First-principles data

Calculations on Zr2Cu (I4/mcm, tetragonal) with MACE-MPA-0 (machine-learned potential) yield a mean atomic volume of 19.4 A^3/atom. Measurements on Zr2Cu (I4/mmm) find a volume of 19.33 Å³/atom (diffraction). Calculations on Nb4S3Se5 (P3m1, trigonal) (biaxially strained by +3% in the (0001) plane, cell otherwise fixed) with PBE+D3(BJ) (remark: doubtful: the average over energy may be far from the value at the Fermi level itself, and can even change the other way) yield an average DOS within approximately ±0.4 eV of the Fermi level of 0.738 states/eV per atom. Calculations on In2AlN3 (Imm2, orthorhombic) with PBE yield a calculated bandgap energy of 0.47 eV. With AM05, we obtain for MnNbP2 (P-3m1) (at 1.5 GPa) a mean atomic volume of 13.6 A^3/atom.